Computed values

evGW0 predicts that cubic BAs (structure relaxed at the r²SCAN level) has a computed energy band gap of 2.12 eV. When BAs (F-43m) is measured, the band gap is 1.81 eV (cubic). r2SCAN0 gives RbAg$_2$SbS$_4$ (P3$_2$21) (geometry: r2SCAN-rVV10) a computed energy band gap of 2.63 eV. RPBE gives hcp Ho a c$_{33}$ of 81.3 GPa, a c$_{44}$ of 26.6 GPa and a c$_{66}$ of 27.1 GPa. Measurements on it find a C33 of 80.15 GPa (α, hcp, single crystal, 300 K, adiabatic) and a C44 of 25.9 GPa (hexagonal, single crystal, 298 K). HSE06+D3 gives K$_2$WO$_4$ (C2/m) a computed energy band gap of 6.30 eV. r2SCAN+D3 predicts that CsYTe$_3$O$_8$ (R-3) has an atomic volume of 17.1 Å^3/atom. As measured, it has a volume of 17.48 Å³/atom (298 K, diffraction). MS2 gives tiemannite (HgSe) an atomic volume of 29.1 Å^3/atom. When HgSe (F-43m) is measured, the volume is 28.15 Å³/atom (diffraction). r2SCAN+D4 predicts that wurtzite CuH has an atomic volume of 7.8 Å^3/atom. When CuH (P63mc) is measured, the volume is 8.36 Å³/atom (diffraction). B3LYP predicts that CdI2-type VCl$_2$ (remark: it relaxed far from the starting structure) has an atomic volume of 37.9 Å^3/atom.